Computed values

[DFT (PBE)] tetragonal RbCu4S3 (P4/mmm), K-on-Rb substitution, sublattice concentration 1/4 (remark: doubtful): N(E) within ~0.4 eV of EF = 0.443 states/eV per atom
[DFT-LDA] hexagonal ordered Sn1.5Ge0.5C (P6_3mc), Ga-on-Sn substitution (next to 4 C), x_Ga = 16.7%: N(E) within ~0.4 eV of EF = 0.133 states/eV per atom
[r2SCAN+D3(BJ)] monoclinic ordered BiSbSe0.5Te2.5 (C2/m): cell parameter a = 20.83 Å, unit-cell edge length b = 4.292 Å, lattice parameter c = 7.437 Å, calculated density = 6.931 g/cc, mean NN distance = 3.022 Å, conventional-cell β = 96.61 deg
[DFT (PBEsol)] Mg3CdO4 (Pm-3m): theoretical energy band gap = 1.1 eV
[DFT (PBE)] Ga2PAs (P3m1), (11-20) surface, 5.9 Å film: γ_surf = 0.6 J/m²
[DFT (PBEsol)] monoclinic GeSi2O6 (C2), neutral Li interstitial, 36-site supercell: maximum displacement of a host atom from its unrelaxed position = 0.271 Å
[HSEsol] RbKCl2 (P4/mmm), (110) surface, 9.4 Å film: theoretical Eg (direct) = 6.107 eV
[PBE+D3(BJ)] α-PtO2 (P6_3mc), nanosheet, 1L: theoretical energy band gap = 1.7 eV [experiment: PtO2 (P-3m1): band gap 1.3 eV (film, optical)]
[DFT-LDA] CuAl5 (P2/m), (001) surface, 13.3 Å film: theoretical energy band gap = 0.0 eV
[HSE06@PBE] rhombohedral ZnSiN2 (R3m), (11-20)-oriented surface, t_film = 7.7 Å: E_vac − E_VBM = 6.5 eV
[DFT (PBE)] monoclinic Li5Al4 (C2/m), Ge-on-Al substitution (next to 3 Al and 11 Li), sublattice concentration 1/32: N(E) within ~0.4 eV of EF = 0.161 states/eV per atom
[DFT (PBE)] monoclinic BaPbGe2 (C2/m) (remark: doubtful: the cell and its end members may not have kept one structure): alloy formation enthalpy from the R-3m parent compounds BaPb3 and BaGe3 = 55.63 meV atom⁻¹
[DFT-LDA] rhombohedral ScNbCS (R3m): N(E) within ~0.4 eV of EF = 0.368 states/eV per atom
[DFT (PBE)] orthorhombic ordered Zr0.25Ti0.75Si (Cmc2_1): cell parameter a = 7.376 Å, unit-cell edge length b = 10.20 Å, lattice parameter c = 6.679 Å
[r2SCAN meta-GGA] L12 CeAl3 (remark: doubtful): N(E) within ~0.2 eV of EF = 1.477 states/eV per atom, average vF = 2.120 10⁵ m/s
[DFT-LDA] trigonal Ge5Si2C (P3m1), at a (0001) biaxial strain of -0.5%, indices referred to the ordered structure's axes: cell parameter a = 3.736 Å, lattice parameter c = 12.38 Å
[DFT (PBE)] rhombohedral PtTe (R-3m), neutral Pt vacancy, supercell size: 28 atoms, chemical potential limit: Pt-rich (remark: doubtful: it includes the strain energy of another functional's geometry): formation energy E_f = 1.6 eV
[r2SCAN+rVV10] SnReS4 (P-6m2): N(E) within ~0.4 eV of EF = 0.309 states/eV per atom
[r2SCAN meta-GGA] D019 WIr3 (P6_3/mmc): cell parameter a = 5.520 Å, lattice parameter c = 4.405 Å, calculated density = 21.73 g/cc, mean NN distance = 2.718 Å, minimum distance between any two atoms = 2.717 Å [experiment: a = 5.496, c = 4.39 Å (diffraction)]
[PW91] B2 CoFe, (110)-oriented surface, t_film = 11.9 Å (remark: doubtful: it includes the strain energy of another functional's geometry): γ_surf = 2.2 J/m²
[DFT (PBEsol)] monoclinic Ge2SiC (Cm), Ga-on-Ge substitution (next to 3 C and 1 Ge), x_Ga = 12.5%: cell parameter a = 12.28 Å, unit-cell edge length b = 3.456 Å, lattice parameter c = 6.049 Å, doped-site bond distance d_avg, averaged over the 4 nearest neighbours = 2.230 Å, volumetric strain based on volume per atom = -1.010 %
[HSE06 hybrid DFT] trigonal ordered Sn0.125Si0.875C (P3m1), In-on-Si substitution (site 5 of 7), x_In = 14.3% (remark: doubtful): total spin magnetic moment of the cell = 0.280 μ_B, largest on-site spin moment = 0.112 μ_B
[DFT (PBE)] B1 PbS, (110)-oriented surface, t_film = 4.2 Å: γ_surf = 0.2 J/m²
[HSE06 hybrid DFT] hexagonal Na3Cl2Br (P-6m2): theoretical Eg (direct) = 5.116 eV
[MACE-MPA-0 (machine-learned potential)] trigonal ordered Hf0.5Ti0.5SeTe (P3m1), Sb-on-Te substitution (next to 3 Ti), sublattice concentration 1/8 (remark: doubtful: it includes the strain energy of another functional's geometry): substitution energy E_sub = 1.1 eV
[DFT (PBE)] hexagonal TlBi2 (P6/mmm), neutral antisite Bi on the Tl sublattice, 36-site supercell: N(E) within ~0.4 eV of EF = 0.494 states/eV per atom
[DFT (PBEsol)] monoclinic ordered Zr0.5Ti0.5S2 (P2_1/m), (010)-oriented surface, t_film = 7.3 Å: E_vac − E_VBM = 6.0 eV
[DFT (PBEsol)] α-quartz SiO2, (0001)-oriented surface, t_film = 10.9 Å: mean NN distance = 1.599 Å, z_max − z_min of the slab's atomic positions = 10.00 Å, minimum distance between any two atoms = 1.525 Å
[DFT (PBE)] Mo4GaS8 (F-43m) (remark: doubtful): N(E) within ~0.4 eV of EF = 0.368 states/eV per atom, spin polarisation near the Fermi level = -23.30 %
[DFT (PBEsol)] tetragonal Ga2AlP3 (I-4m2), (100)-oriented surface, t_film = 7.7 Å: E_vac − E_VBM = 5.5 eV
[AM05] trigonal GeBi2Sb2Te7 (P3m1), Hf-on-Sb substitution (site 1 of 2), sublattice concentration 1/6 (remark: doubtful: it includes the strain energy of another functional's geometry): substitution energy E_sub = -0.9 eV
[HSE06@PBE] monoclinic ordered In0.5Ga0.25Al0.25N (Cm): theoretical Eg (direct) = 1.712 eV